DFT results

formula, symmetry, system, theory, result, observed
MnFeTe2, No. 49, -, r2SCAN+rVV10, calculated density 5.60 g/cm³; energy above the convex hull of competing phases 40 meV per atom; crystal binding energy relative to isolated atoms 3.64 eV/atom, -
TlSr(NO2)3, No. 8, -, DFT (r2SCAN), ΔEf -0.86 eV/atom, -
SrCa2MoO6, No. 146, nonmagnetic calculation, DFT (r2SCAN), calculated smallest valence-to-conduction band separation at the same k-point 3.15 eV, -
Mo3Ni6Cu, Pmmm, -, DFT (PBE), shear modulus 88 GPa; Young's modulus of elasticity 232 GPa, -
ThPtGe, No. 194, -, DFT (r2SCAN), mean atomic volume 21.8 Å³/atom, -
LaNi5Si3, No. 63, -, DFT (r2SCAN), net spin moment 0.00 Bohr magnetons per atom, -
D022 titanium trialuminide, -, -, DFT (r2SCAN), K0 116 GPa, "bulk modulus = 105.6 GPa (tI8, polycrystal, average of single-crystal constants)"
KSb, No. 152, -, HSEsol, ΔEf -0.42 eV/atom, "KSb (P21/c): formation enthalpy = -82.42 kJ/mol (298.15 K, National Bureau of Standards selected value)"
AuTlSb, No. 62, -, DFT (r2SCAN), net spin moment 0.00 Bohr magnetons per atom, -
Ba2Co2O5, No. 46, -, r2SCAN+U, net spin moment 0.11 Bohr magnetons per atom, -
NbI2Br2, No. 2, -, hybrid DFT (HSE06), calculated smallest valence-to-conduction band separation at the same k-point 1.47 eV, -
KNi2AlO6, P-31m, -, r2SCAN+rVV10, mean atomic volume 12.8 Å³/atom, -
Ac2PtPb, Fm-3m, -, DFT (r2SCAN), mean atomic volume 31.5 Å³/atom, -
AuAsF8, P-1, -, r2SCAN+D4, mean atomic volume 15.2 Å³/atom, -
Rh3Si2, No. 164, -, DFT (r2SCAN), mean atomic volume 13.8 Å³/atom, -
Sr2C6(CO3)Cl2, No. 38, -, r2SCAN+rVV10, ΔEf -1.46 eV/atom, -
Tl2CuScBr6, Fm-3m, -, r2SCAN+rVV10, net spin moment 0.00 Bohr magnetons per atom, -
KMnFeP2, No. 131, -, r2SCAN+rVV10, largest site-resolved magnetic moment 3.23 Bohr magnetons; Js 0.00 T; magnitude of the spin polarisation of the Fermi-level density of states 0.0 %, -
ZnMnO(PO4), No. 15, -, r2SCAN+U, mean atomic volume 11.3 Å³/atom, -
cesium magnesium triiodide, No. 194, -, hybrid DFT (HSE06), calculated smallest valence-to-conduction band separation at the same k-point 4.18 eV, "band gap = 4.8 eV (CsNiCl3 type, approximate value)"
Mg3TeS2, Cc, -, r2SCAN+rVV10, calculated smallest valence-to-conduction band separation at the same k-point 2.91 eV, -
RbPdF3, Pm-3m, -, "r2SCAN linear response, Monte Carlo", Néel temperature from linear-response theory 789 K, -
pyrochlore Lu2V2O7, Fd-3m, -, r2SCAN+U+rVV10, calculated density 7.77 g/cm³; energy above the convex hull of competing phases 25 meV per atom, -
(PCl4)(ICl2), No. 113, -, r2SCAN+D4, ΔEf -0.69 eV/atom, -
Y2RhPtGa2, No. 31, -, DFT (PBE), calculated band-gap energy 0.00 eV, -
La2CoH2, No. 139, -, DFT (PBE), mean atomic volume 17.7 Å³/atom, -
β-strontium dibromide, -, -, r2SCAN+rVV10, ΔEf -2.41 eV/atom, SrBr2 (P4/n): formation enthalpy = -717.6 kJ/mol (298 K)
Co(NH2)2, Ibam, -, r2SCAN+rVV10, "largest site-resolved magnetic moment 2.21 Bohr magnetons; Js 0.00 T; lowest energy among non-FM spin configurations, referenced to FM -145 meV per magnetic atom", -
YMgCoH6, No. 216, -, DFT (r2SCAN), calculated density 3.97 g/cm³; energy above the convex hull of competing phases 69 meV per atom; crystal binding energy relative to isolated atoms 3.12 eV/atom, -
Tm2Mg3S5, No. 166, -, DFT (PBE), shear modulus 48 GPa; Young's modulus of elasticity 121 GPa, -
Ba4FeO5, P4/nmm, -, r2SCAN+U, calculated density 5.97 g/cm³, -
Ca4Zr3Ta2F30, C2/m, -, PBE0, ΔEf -3.85 eV/atom, -